First-principles data

MgNb2Ru5B2 (No. 127); DFT (r2SCAN); mean net atomic charge of Mg from Bader analysis: 1.57 e; mean net atomic charge of Nb from Bader analysis: 1.37 e; mean net atomic charge of Ru from Bader analysis: -0.77 e; mean net atomic charge of B from Bader analysis: -0.24 e
C13H13N3O2S (No. 2); r2SCAN+rVV10; effective electron mass in the b direction: 2.9 m₀; electron effective mass along an axis tilted 6 degrees from [1−11]: 30 m₀; electron effective mass along an axis tilted 7 degrees from [10−1]: 42 m₀
FeNiPt2 (No. 123); DFT (r2SCAN); Fermi-level density of states g(E_F) in the presence of SOC: 0.97 per eV per atom; SOC-corrected cohesive energy: 5.09 eV/atom
Ni3In (No. 59); DFT (r2SCAN); mean Bader atomic volume of nickel: 12.0 Å^3; mean Bader atomic volume of indium: 14.6 Å^3
La2AgAu3 (No. 69); DFT (r2SCAN); lanthanum 5d density of states at the Fermi energy per eV per lanthanum atom: 1.26; lanthanum 4f density of states at the Fermi energy per eV per lanthanum atom: 0.16; silver 4d density of states at the Fermi energy per eV per silver atom: 0.038; gold 5d density of states at the Fermi energy per eV per gold atom: 0.060
NaInGa2Cl8 (No. 147); r2SCAN+rVV10; m_e*: 1.40 m₀
Hf8Al (No. 139); DFT (r2SCAN); V_zz at the Al nucleus: -0.55 ×10²¹ V/m²; quadrupole asymmetry parameter for aluminum: 0.00; absolute value of eQV_zz/h at the aluminum nucleus: 1.95 MHz; highest zero-field quadrupole resonance frequency of the Al nuclei: 0.586 MHz
Sr2CoRu3Si4 (No. 115); DFT (r2SCAN); mean atomic volume: 17.9 Å³/atom
V10Mn (C2/m); DFT (r2SCAN); formation energy per atom: -0.03 eV/atom
CaMg6Ga2 (No. 123); DFT (r2SCAN); formation energy per atom: -0.19 eV/atom
Sc2Mg3Al2 (No. 65); DFT (r2SCAN); ε″ (interband, 3 eV): 8.0; ε″ (interband, 5 eV): 6.9
BiTeI (No. 156); DFT (r2SCAN); r2SCAN-calculated gap in the absence of spin-orbit effects: 1.49 eV; vs observed: band gap = 0.36 eV (trigonal polar layered, optical spectroscopy)
Sc3FeSn3 (C2/m); DFT (r2SCAN); shortest Fe–Sn bond length: 2.54 angstrom; shortest Sc–Fe bond length: 2.90 angstrom; shortest Sc–Sn bond length: 2.91 angstrom
Sc4FePt3 (No. 123); DFT (r2SCAN); ε″ (interband, 3 eV): 5.8; ε″ (interband, 5 eV): 15
Ni2RhCu3 (No. 11); DFT (r2SCAN); total magnetic moment per atom: 0.30 μB per atom
Rb2NiP2 (No. 63); r2SCAN+rVV10; V_zz at the Ni nucleus: -3.98 ×10²¹ V/m²; quadrupole asymmetry parameter for nickel: 0.28; absolute value of eQV_zz/h at the nickel nucleus: 15.6 MHz; highest zero-field quadrupole resonance frequency of the Ni nuclei: 7.89 MHz; V_zz at the P nucleus: 6.21 ×10²¹ V/m²; quadrupole asymmetry parameter for phosphorus: 0.18
Sc2MgPt9 (No. 123); DFT (r2SCAN); L*: 81; a* coordinate in CIELAB color space: -1; b*: -7; chroma (C*_ab): 8
AuSbOS (P21); DFT (r2SCAN); stiffness coefficient c11: 37.0 GPa; stiffness coefficient c12: 11.9 GPa; stiffness coefficient c13: 8.0 GPa; stiffness coefficient c22: 15.1 GPa; stiffness coefficient c23: 12.6 GPa; stiffness coefficient c33: 38.5 GPa
Cu2Ag5 (No. 139); DFT (r2SCAN); mean atomic volume: 15.6 Å³/atom
LaPd4As3 (No. 123); DFT (r2SCAN); Re(ε) at 633 nm: -2.6; Im(ε) at 633 nm: 14
Ba4In2Am2O11 (No. 38); DFT (r2SCAN); modulus of the Am atomic spin moment with SO coupling: 4.35 μB
ZrCo4Ag (No. 216); DFT (r2SCAN); ε″ (interband, 3 eV): 14; ε″ (interband, 5 eV): 8.3
Sr3PtO6 (No. 148); DFT (r2SCAN); stiffness coefficient c15: 6.2 GPa
CaZrFe4Si4 (No. 123); DFT (r2SCAN); spectral extent of optical hyperbolicity: 0.00 eV; interband ε_2 averaged over 800–2500 nm: 35
Ag2Ga2Bi (I4/mmm); DFT (r2SCAN); formation energy per atom: 0.12 eV/atom
AgBSe2 (C2/c); r2SCAN shifted to the HSE06 gap; n_∞: 2.84; electronic part of the relative permittivity (ε_el): 8.05; index of refraction at 589 nm: 3.20; Δn(λ → ∞): 0.216; birefringence value (Δn) at λ = 589 nm: 0.219; photon energy hν at the 1 per micron onset of direct absorption: 2.26 eV
Gd2Fe2I (No. 194); DFT (r2SCAN); σ_abs/V for a small spherical nanoparticle in water at λ = 400–700 nm: 13 μm²/μm³; σ_abs/V for a small spherical nanoparticle in water at λ = 700–1350 nm: 5.7 μm²/μm³
VPd2Pt9 (No. 123); r2SCAN + spin-orbit coupling; magnetic anisotropy constant K: 1.71 MJ/m³; magnetic anisotropy energy (MAE): 1.9 meV per magnetic atom
K2PtH6 (No. 225); DFT (r2SCAN); shear modulus μ: 10.0 GPa; modulus of elasticity: 25.3 GPa; transverse contraction ratio: 0.27; ρ_calc: 3.47 g cm⁻³; bulk modulus of elasticity: 18.3 GPa; universal elastic anisotropy (A_U): 0.01
FeTe2O5 (Pna21); hybrid DFT (HSE06); calculated minimum direct band gap: 2.28 eV; calculated electronic band gap E_g with SOC included: 2.23 eV
La3BiMn8O20 (No. 6); r2SCAN+U shifted to the HSE06 gap; photon energy hν at the 1 per micron onset of direct absorption: 2.97 eV; calculated absorption onset energy minus bandgap: 0.13 eV; photon energy hν at the 10 per micron onset of direct absorption: 3.50 eV; coefficient of direct absorption for 589 nm light: 0.00 per μm; η_max of an ideal 0.5 μm thick solar cell (direct transitions only): 4.7 %
Yb3SbBr3 (No. 221); r2SCAN+rVV10; mean atomic volume: 30.6 Å³/atom